Computed values

1. güggenite (Cu2MgO3), F replacing O (5-fold site), 8.33% F: PBEsol density of states within about 0.4 eV of the Fermi level 0.385 states/eV per atom
2. Nb5PdSe8 (space group Pm), middle pair: HSE06 density of states within about 0.4 eV of the Fermi level 0.294 states/eV per atom
3. Ga5InBAs7 (space group R3m): PBEsol shear modulus (Hill average) 40.58 GPa, Young's modulus (Hill average) 102.2 GPa, elastic constant C11 124.7 GPa, elastic constant C12 44.87 GPa, elastic constant C13 35.88 GPa
4. Ca2CuO3 (space group Immm), Zr substituting for Cu, 20% Zr: HSE06 density of states within about 0.4 eV of the Fermi level 0.126 states/eV per atom
5. Rb2NaCrF6 (rubidium sodium chromium fluoride) (space group Fm-3m): HISS net magnetic moment 0.3 μB/atom
6. monoclinic wolframite-type copper(II) tungstate: GAM (remark: not the ground state) largest spin moment on one atom 0.571 μB; vs lab value: CuWO4 (P-1): ordered moment 0.67 μB (for Cu)
7. Sc2Pt8As (scandium platinum arsenide) (space group P4/mmm), neutral vacant Sc site, 33-atom cell, from the pure elements: r2SCAN formation energy 5.9 eV
8. Mg2CdZnO4 (magnesium cadmium zinc oxide) (space group Cm): PBEsol calculated widest gap near the Fermi level 1.131 eV, calculated gap between filled and empty levels 1.131 eV
9. CeCu2In (space group Fm-3m), neutral Cu-on-Ce antisite, 32-atom cell, from the pure elements: BEEF-vdW (remark: doubtful: it includes the strain energy of another functional's geometry) formation energy 1.4 eV
10. MgV2Se4 (magnesium vanadium selenide) (space group C2/m), (010) slab, 8.5 Å film: PBEsol work function 4.7 eV
11. Hg2MgSSe2 (space group Cmc21), In replacing Hg, 1 in 12: MACE-MPA-0+D3(BJ) (machine-learned potential) substitution energy -0.7 eV
12. Cd2HgS3 (cadmium mercury sulfide) (space group P3m1), (11-20) slab, 6.2 Å film: PBEsol+D3(BJ) ionization energy 5.6 eV
13. Pd4Ag3Te (space group I4/mmm): HSE06 density of states within about 0.4 eV of the Fermi level 0.340 states/eV per atom
14. VWIrRh5 intermetallic (space group Amm2): r2SCAN+rVV10 calculated band gap 0.0 eV
15. TiCoAgAl intermetallic (space group P4mm), (110) slab, 4.0 Å film: HSE06 (remark: doubtful) density of states within about 0.2 eV of the Fermi level 0.645 states/eV per atom
16. Ag2AuSiSe4 (space group I-42m): PBEsol volume 24 Å³/atom
17. LaPd7 (space group Fm-3m), neutral Pd-on-La antisite, 32-atom cell, Pd-rich: PBEsol formation energy 0.8 eV
18. Ti6Ir7Al16 intermetallic (space group Fm-3m): r2SCAN-L (remark: doubtful) density of states within about 0.4 eV of the Fermi level 0.518 states/eV per atom
19. TiHfS2Se2 (space group Pm), free-standing 2D crystal, 1 layer: HSE06+D3 calculated band gap 0.8 eV
20. Sr3Al2Hf3O12 (strontium aluminum hafnium oxide) (space group R3), neutral vacant O site (site 1 of 4), 40-atom cell, from the pure elements: HSE06 (remark: doubtful: it includes the strain energy of another functional's geometry) formation energy 6.4 eV
21. Sc2Ga2AlN5 (scandium gallium aluminum nitride) (space group C2/m), neutral antisite Sc on the Ga sublattice, 30-atom cell: r2SCAN+D3(BJ) calculated widest gap near the Fermi level 1.760 eV, calculated gap between filled and empty levels 1.760 eV
22. Rh4Cu5 (space group I4/mmm), Ni substituting for Cu (next to 4 Cu and 8 Rh), 1 in 15: r2SCAN+rVV10 substitution energy 0.1 eV
23. PdAgZn2 intermetallic (space group Fm-3m), (110) slab, 8.7 Å film: r2SCAN mean distance to the nearest neighbour 2.612 Å, distance between the film's outermost nuclei 6.696 Å, shortest distance between two atoms 2.544 Å
24. BaSrRu2O6 (barium strontium ruthenium oxide) (space group I-42m): PBEsol volume 12 Å³/atom